DFT results

ZnCo2Se4 (P3m1, #156) by r2SCAN+rVV10 => largest site-resolved magnetic moment 1.84 Bohr magnetons, magnetization 0.00 T, magnitude of the spin polarization at the Fermi level 0.00 %, FM stabilisation energy against the most favourable competing order -76 meV per magnetic atom
Li7CN2 (P4/mmm, #123) by r2SCAN (remark: the magnetic order is undecided) => largest site-resolved magnetic moment 0.02 Bohr magnetons, magnetization 0.05 T, magnitude of the spin polarization at the Fermi level 31 %
Gd2TiO5 (Pnma) by r2SCAN (remark: the magnetic order is undecided) => largest site-resolved magnetic moment 6.87 Bohr magnetons, magnetization 0.00 T, FM stabilisation energy against the most favourable competing order -3 meV per magnetic atom
Hf2BeB (Amm2, #38) by r2SCAN (remark: the magnetic order is undecided) => largest site-resolved magnetic moment 0.06 Bohr magnetons, magnetization 0.06 T, magnitude of the spin polarization at the Fermi level 17 %, FM stabilisation energy against the most favourable competing order 3 meV per magnetic atom
FeAlN2 (P-4m2) by r2SCAN => largest site-resolved magnetic moment 3.25 Bohr magnetons, magnetization 0.00 T, FM stabilisation energy against the most favourable competing order -477 meV per magnetic atom
Ba3Zn2Ga4 (P-62m, #189) by r2SCAN => largest site-resolved magnetic moment 0.06 Bohr magnetons, magnetization 0.01 T, magnitude of the spin polarization at the Fermi level 29 %, FM stabilisation energy against the most favourable competing order 6 meV per magnetic atom
NbMoF8 (Cmmm, #65) by r2SCAN+U+rVV10 => largest site-resolved magnetic moment 1.59 Bohr magnetons, magnetization 0.00 T, FM stabilisation energy against the most favourable competing order -7 meV per magnetic atom
TiV2Pt6 (Immm, #71) by r2SCAN => largest site-resolved magnetic moment 1.15 Bohr magnetons, magnetization 0.00 T, magnitude of the spin polarization at the Fermi level 0.00 %, FM stabilisation energy against the most favourable competing order -49 meV per magnetic atom
O3-NaVO2 by r2SCAN+U (remark: the magnetic order is undecided) => largest site-resolved magnetic moment 1.52 Bohr magnetons, magnetization 0.00 T [expt.: NaVO2 (C2/m): ordered moment 0.98 μB (powder, for V)]
V2Si4O11 (P1, #1) by r2SCAN+U => largest site-resolved magnetic moment 1.48 Bohr magnetons, magnetization 0.00 T, FM stabilisation energy against the most favourable competing order -108 meV per magnetic atom
CoFe2Se2S (Pmmn) by r2SCAN => largest site-resolved magnetic moment 3.09 Bohr magnetons, magnetization 0.00 T, FM stabilisation energy against the most favourable competing order -283 meV per magnetic atom
BaLaVMoO6 (F-43m, #216) by r2SCAN => largest site-resolved magnetic moment 1.30 Bohr magnetons, magnetization 0.00 T, magnitude of the spin polarization at the Fermi level 0.00 %
TaMo8Fe (P4mm) by r2SCAN (remark: the magnetic order is undecided) => largest site-resolved magnetic moment 2.72 Bohr magnetons, magnetization 0.17 T, magnitude of the spin polarization at the Fermi level 13 %, FM stabilisation energy against the most favourable competing order 3.5 meV per magnetic atom
Ce4PdGa12 (Im-3m) by r2SCAN => largest site-resolved magnetic moment 0.73 Bohr magnetons, magnetization 0.00 T, magnitude of the spin polarization at the Fermi level 0.00 %, FM stabilisation energy against the most favourable competing order -18 meV per magnetic atom
KNaNi2O4 (C2/m, #12) by r2SCAN+U => largest site-resolved magnetic moment 1.01 Bohr magnetons, magnetization 0.00 T, FM stabilisation energy against the most favourable competing order -5 meV per magnetic atom
PaUTi (P-6m2, #187) by r2SCAN => largest site-resolved magnetic moment 0.84 Bohr magnetons, magnetization 0.00 T, magnitude of the spin polarization at the Fermi level 0.00 %, FM stabilisation energy against the most favourable competing order -39 meV per magnetic atom
Ti3Mn3GaGe2 (P-62m, #189) by r2SCAN => largest site-resolved magnetic moment 3.33 Bohr magnetons, magnetization 0.61 T, magnitude of the spin polarization at the Fermi level 20 %, FM stabilisation energy against the most favourable competing order 136.5 meV per magnetic atom
Tm2CuFeO6 (P2_1/c, #14) by r2SCAN+U (remark: 4f moments left out) => largest site-resolved magnetic moment 3.34 Bohr magnetons, magnetization 0.32 T, FM stabilisation energy against the most favourable competing order -54 meV per magnetic atom
NaMnTe2 (R-3m, #166) by r2SCAN => largest site-resolved magnetic moment 4.17 Bohr magnetons, magnetization 0.43 T, magnitude of the spin polarization at the Fermi level 97 %, FM stabilisation energy against the most favourable competing order 18 meV per magnetic atom
MnTi2O5 (Cc, #9) by r2SCAN+U => largest site-resolved magnetic moment 4.01 Bohr magnetons, magnetization 0.00 T, FM stabilisation energy against the most favourable competing order -13 meV per magnetic atom
Rb2Ni3SbO8 (P-1, #2) by r2SCAN+U (remark: the magnetic order is undecided) => largest site-resolved magnetic moment 1.00 Bohr magnetons, magnetization 0.17 T, FM stabilisation energy against the most favourable competing order 0.0 meV per magnetic atom
FeB2O4 (I-42d, #122) by r2SCAN+U (remark: the magnetic order is undecided) => largest site-resolved magnetic moment 3.49 Bohr magnetons, magnetization 0.24 T, FM stabilisation energy against the most favourable competing order -2 meV per magnetic atom
K5CaNi6O12 (P1, #1) by r2SCAN+U (remark: the magnetic order is undecided) => largest site-resolved magnetic moment 1.57 Bohr magnetons, magnetization 0.03 T, FM stabilisation energy against the most favourable competing order -19 meV per magnetic atom
Cu2O3 (I-4m2, #119) by r2SCAN (remark: the magnetic order is undecided) => largest site-resolved magnetic moment 0.34 Bohr magnetons, magnetization 0.00 T, FM stabilisation energy against the most favourable competing order -3 meV per magnetic atom
Pb2Cu3PdO7 (P2/m, #10) by r2SCAN => largest site-resolved magnetic moment 0.56 Bohr magnetons, magnetization 0.00 T, FM stabilisation energy against the most favourable competing order -58 meV per magnetic atom
Co3RuN4 (P-43m, #215) by r2SCAN => largest site-resolved magnetic moment 1.31 Bohr magnetons, magnetization 0.11 T, magnitude of the spin polarization at the Fermi level 20 %, FM stabilisation energy against the most favourable competing order -12 meV per magnetic atom
Zn4MoO5 (P4_2/mmc, #131) by r2SCAN+U => largest site-resolved magnetic moment 2.05 Bohr magnetons, magnetization 0.00 T, FM stabilisation energy against the most favourable competing order -420 meV per magnetic atom
Ca2FeOsO6 (P2_1/c, #14) by r2SCANh => largest site-resolved magnetic moment 3.86 Bohr magnetons, magnetization 0.00 T, FM stabilisation energy against the most favourable competing order -232 meV per magnetic atom
Co4Ni3Cu (P-6m2, #187) by r2SCAN => largest site-resolved magnetic moment 2.01 Bohr magnetons, magnetization 1.29 T, magnitude of the spin polarization at the Fermi level 66 %, FM stabilisation energy against the most favourable competing order 101 meV per magnetic atom
BaLa2Mn3Sn3 (P4/nmm, #129) by r2SCAN (remark: the magnetic order is undecided) => largest site-resolved magnetic moment 4.20 Bohr magnetons, magnetization 0.00 T, magnitude of the spin polarization at the Fermi level 0.00 %, FM stabilisation energy against the most favourable competing order -104 meV per magnetic atom
TiV2O6 (Pnnm, #58) by r2SCAN+U => largest site-resolved magnetic moment 0.81 Bohr magnetons, magnetization 0.00 T, FM stabilisation energy against the most favourable competing order -2 meV per magnetic atom
Zr2TiO3 (P-62m) by r2SCAN+U (remark: the magnetic order is undecided) => largest site-resolved magnetic moment 0.33 Bohr magnetons, magnetization 0.00 T, magnitude of the spin polarization at the Fermi level 0.00 %, FM stabilisation energy against the most favourable competing order -4 meV per magnetic atom